Computed values

Experimentally, ScVO4 (I41/amd) has a = 6.78, c = 6.135 Å (powder) and a density of 3600 kg/m³. When zircon-type scandium vanadate is calculated with HSE, the a-axis length is 6.787 Å, the cell length c is 6.109 Å, the mass density is 3.774 g/cm³ and the average nearest-neighbor distance ⟨dNN⟩ is 1.768 Å.

When unstrained AgAlS2 (chalcopyrite, I-42d) is measured, the density is 3.94 g/cm³. We ran HSE on silver aluminum sulfide (Pna21, orthorhombic) (+3% uniaxial strain parallel to [001]) and found that its a-axis length is 6.572 Å, its lattice parameter b is 7.950 Å, its cell length c is 6.652 Å, its mass density is 3.802 g/cm³, its average nearest-neighbor distance ⟨dNN⟩ is 2.336 Å and its minimum first-shell distance around Ag is 2.568 Å.